Calculated properties

Q: What does DSH give for the barium zirconium oxide BaZrO3 in I4/mcm (-1.5% (001) biaxial strain)?
A: The calculated minimum direct band gap is 6.118 eV.
In experiments on unstrained BaZrO3 (cubic perovskite, Pm-3m), the smallest direct gap is 5.3 eV (Γ-Γ).

Q: What does r2SCAN+D3(BJ) give for Na3PS4 in Pmn21 (fixed Ag3PS4 cell)?
A: The calculated minimum direct band gap is 2.858 eV.
In experiments on unstrained Na3PS4 (P-421c), the band gap is 4.05 eV (powder, UV-vis diffuse reflectance).

Task: estimate the sX-LDA result for Lu2Si2O7 in C2/m.
Answer: calculated minimum direct band gap 6.234 eV
Experimentally, it has an optical gap of 7.15 eV (10 K, exciton peak in synchrotron VUV luminescence excitation).

Task: estimate the DFT (PBEsol) result for ZrCs2Br5I in I4mm.
Answer: calculated minimum direct band gap 2.240 eV

Task: estimate the r2SCAN+D3(BJ) result for cubic SrCl2 (uniaxially strained by -2.4% along [110], zero transverse strain).
Answer: calculated minimum direct band gap 5.943 eV
Experiment gives unstrained SrCl2 (Fm-3m) a band gap of 7.5 eV (Cl K and L2).

Task: estimate the HISS result for the barium scandium niobium oxide Ba2ScNbO6 in C2/m (fixed Sr2ScNbO6 cell).
Answer: calculated minimum direct band gap 5.119 eV

Task: estimate the CAM-B3LYP result for zinc-blende BeSe in F-43m (+1.2% biaxial strain in the (111) plane).
Answer: calculated minimum direct band gap 8.233 eV, elastic strain energy 2.079 meV per atom and average of the two in-plane principal stresses (tension taken as positive) 2.294 GPa
When unstrained BeSe (zincblende, F-43m) is measured, the smallest direct gap is 5.5 eV (direct gap at zone centre).

Task: estimate the HSE06 hybrid DFT result for alpha-PbO2-type GeO2.
Answer: calculated minimum direct band gap 3.984 eV
Experimentally, GeO2 (rutile, P42/mnm) has a band gap of 4.6 eV (single crystal, spectroscopic ellipsometry).

Q: What does HSE06 hybrid DFT give for Ge3As4 in P-43m?
A: The calculated minimum direct band gap is 0.754 eV.

Task: estimate the GW (G0W0 from PBE) result for half-Heusler ZnLiAs.
Answer: calculated minimum direct band gap 1.444 eV
Measurements on it find a band gap of 1.5 eV (direct).

Q: What does SOGGA give for WMoNaK3O8 in P3m1 (uniaxially strained by +1% along [11-20], zero transverse strain) (remark: doubtful: the cells may differ in a second way, such as a distortion that only some of them made, so their differences needn't come from the stated change)?
A: The calculated minimum direct band gap is 4.611 eV.

Task: estimate the HSE06 hybrid DFT result for PtSn2S3Se3 in Cm (+2% (001) biaxial strain).
Answer: calculated minimum direct band gap 1.742 eV

Task: estimate the r2SCAN meta-GGA result for B5N2P2As in I-4m2 (-2% strain applied along the [001] axis).
Answer: calculated minimum direct band gap 0.418 eV

Task: estimate the HSE06 hybrid DFT result for the beryllium zinc telluride BeZn5Te6 in P3m1.
Answer: calculated minimum direct band gap 2.441 eV

Task: estimate the HISS result for the potassium sodium titanium telluride K2Na2TiTe4 in C222.
Answer: calculated minimum direct band gap 2.543 eV

Task: estimate the r2SCAN+D3(BJ)-ATM result for the magnesium zinc oxide Mg3Zn4O7 in R3m.
Answer: calculated minimum direct band gap 1.757 eV